* intermetallic Mo4Ir2PtAg [Pmm2, No. 25], +1.5% (001) biaxial strain: DFT (r2SCAN) DOS within ~0.2 eV of EF 0.558 states/eV per atom, strain energy per atom 11.60 meV atom⁻¹, average in-plane normal stress (+ tensile, − compressive) 8.151 GPa
* intermetallic Sc3Ir2Hg3 [P-62m, No. 189]: hybrid DFT (HSE06) theoretical energy gap 0.0 eV
* Hg3BiI3 [Pm], -4.5% uniaxial strain along [010]: DFT-PBEsol volume 39 Å3/atom
* strontium magnesium oxide (SrMg4O5) [C2/m, No. 12], +3% (001) biaxial strain: DFT-PBEsol electron band mass 0.32 m_e
* Hf2Zr2CN3 [P3m1, No. 156]: DFT-PBEsol frequency of the lowest Γ-point optical mode (negative values denote imaginary frequencies) 93.87 cm^-1
* SnCd5Se3TeS2 [Cm, No. 8], +1.5% [010]/[100] shear strain: MACE-MPA-0 (machine-learned potential) strain energy per atom 0.337 meV atom⁻¹, τ 0.289 GPa
* tin mercury sulfide (SnHgS2) [P-3m1, No. 164]: DFT (r2SCAN) reciprocal of the direction-averaged inverse hole effective mass 0.531 m_e, isotropic shear modulus μ (Hill approximation) 13.58 GPa, Hill Young's modulus EH 33.98 GPa, C11 88.43 GPa, C12 24.01 GPa
* vanadium selenide (V5Se4) [I4/m, No. 87], +0.75% (001) biaxial strain: MVS theoretical energy gap 0.0 eV
* Pt3Ni [P4/mmm]: EAM (force field) volume 14 Å3/atom
* C16H16N2Te4 [P-1, No. 2]: DFT (LDA) theoretical energy gap 0.3 eV
* intermetallic MgRuAgIn [P-42m, No. 111]: DFT (r2SCAN) formation enthalpy -0.1 eV per atom
* sodium bismuth disulfide [R3m, No. 160], ordered, space group R3m, 40% unlike pairs: r²SCANh theoretical energy gap 2.1 eV; vs measured: NaBiS2 (alloy, Fm-3m): band gap 1.4 eV (nanostructure, optical absorption)
* Al4PAsSb2 [Amm2, No. 38], P = 1 GPa: B3PW91 volume 25 Å3/atom
* intermetallic Mn2Fe2CoNi3 [Fmmm, No. 69]: HSEsol (remark: doubtful: the cells may differ in a second way, such as a distortion that only some of them made, so their differences needn't come from the stated change) net spin moment 0.2 μB/atom
* sodium niobium oxide (Na3NbO8) [I-42m, No. 121]: DFT (r2SCAN) volume 12 Å3/atom
* magnesium nickel gallium oxide (Mg2NiGaO6) [R3, No. 146], +0.5% (0001) biaxial strain: GAM net spin moment 0.1 μB/atom